Calculated properties

crystal & symmetry & case & functional & E$_{vac}$ − E$_{VBM}$ [eV] & measured \\
\hline
chromium silicon tritelluride & R$\bar{3}$ & 2D form, layer count 1 & HSE06 & 5.33 & - \\
MgZn2O3 & Pmn21 & (100) surface, 9.7 Å film & HSE06 & 6.58 & - \\
Ca1 Cl2 I2 Rb2 & I4/mmm & (100) facet, 13.3 Å thin film & optB88-vdW & 5.35 & - \\
Mg2 O4 Zr1 & C2/m & (010) facet, 6.6 Å thin film & PBEsol & 5.27 & - \\
Cd3 S3 Te2 Zn2 & I$\bar{4}$m2 & (100) facet, 4.2 Å thin film & HSE06 & 5.63 & - \\
ceria (cerium(IV) oxide) & Fm$\bar{3}$m & (111) facet, 12.5 Å thin film & HSE06 & 7.23 & CeO2 (Fm-3m): ionisation energy 7.55 eV (film, (111) face, photoelectron spectroscopy) \\
Hg2 O3 Zn1 & Cmc2$_1$ & (100) facet, 5.3 Å thin film & HSE06 & 6.07 & - \\
LaYP2 & R-3m & (10-10) surface, 10.6 Å film & vdW-DF-C09 & 3.24 & - \\